DFT results

| compound | symmetry | case | functional | remark | result | observed |
|---|---|---|---|---|---|---|
| PdNiAu$_2$Sn$_4$ | P$\bar{3}$m1, No. 164 | - | MACE-MPA-0 (machine-learned potential) | without LO-TO splitting | top optical phonon 205 cm⁻¹ | - |
| SnGe3Si2N8 | Pm | - | MACE-MPA-0 (machine-learned potential) | - | shear modulus (Hill average) 60.68 GPa; Young's modulus (Hill average) 162.3 GPa; Poisson's ratio (Hill average) 0.338; Vickers hardness (empirical estimate) 9.162 GPa; longitudinal speed of sound in a polycrystal 7.233 km/s; transverse speed of sound in a polycrystal 3.580 km/s | - |
| HfGe$_3$O$_8$ | P2, No. 3 | - | DFT (PBEsol) | - | mean distance from the Ge site to its 6 nearest neighbours 1.918 Å | - |
| tetragonal SrHfO$_3$ | I4/mcm, No. 140 | - | MACE-MPA-0+D3(BJ) (machine-learned potential) | - | volume 13.7 Å³ per atom | - |
| In$_5$AlP$_6$ | Pm, No. 6 | -0.5% biaxial strain in the (001) plane | DFT (PBE) | - | longest distance from In to its first shell of neighbours 2.609 Å; strain normal to the (001) plane 0.276 % | - |
| GaSb | - | - | DFT-LDA | without LO-TO splitting | top optical phonon 226 cm⁻¹ | highest zone-centre phonon 225.6 cm⁻¹ (zinc blende, Raman scattering) |
| TmSb | F-43m | - | r2SCAN+rVV10 | - | calculated band gap 0.00 eV | - |
| Pb2SnHfO6 | P4/mmm | - | MACE-MPA-0 (machine-learned potential) | - | energy of formation -2.11 eV per atom | - |
| MgCaAl4O8 | F-43m | - | MACE-MPA-0 (machine-learned potential) | - | energy of formation -3.08 eV per atom | - |
| Zn$_2$SnGeO$_6$ | R3, No. 146 | - | PBE0 | - | calculated smallest direct gap 3.932 eV | - |
| Sc$_2$Ge$_2$Te$_5$ | P$\bar{3}$m1, No. 164 | - | rev-vdW-DF2 | - | hole mass (harmonic mean over directions) 0.662 m_e | - |
| rock salt InN | - | +0.8% uniaxial strain along [001] | DFT (PBEsol) | doubtful | density of states within about 0.2 eV of the Fermi level 0.024 states/eV per atom | - |
| L12 LaPd$_3$ | - | - | r2SCAN+SOC | - | bulk modulus 119 GPa | - |
| hexagonal close-packed Zr | - | +2% uniaxial strain along [11-20] | DFT (r2SCAN) | - | density of states within about 0.2 eV of the Fermi level 0.865 states/eV per atom; mean Fermi velocity 3.701 10⁵ m/s; energy relative to the unstrained cell 3.420 meV/atom; uniaxial stress, positive in tension 2.198 GPa | - |
| Cd3Zn5S8 | P3m1 | - | DFT (PBE) | - | energy of formation -0.82 eV per atom | - |
| TiMoN2 | P-6 | - | PET-OMat-S (machine-learned potential) | - | shear modulus (Hill average) 134.6 GPa; Young's modulus (Hill average) 348.7 GPa; elastic constant C11 437.9 GPa; elastic constant C12 222.8 GPa; elastic constant C13 164.3 GPa; elastic constant C33 580.7 GPa | - |